Cu₂YBiO₆ (R3) / r2SCAN (remark: doubtful) / net magnetization: 0.00 μB/atom
Ca3MgO4 (Cmmm), +0.8% uniaxial strain along [001] / r²SCAN+D3(BJ) / static k value: 17.0; vs lab value: Ca3MgO4 (alloy, Fm-3m): static permittivity 10 (film, 15 nm, capacitance-voltage)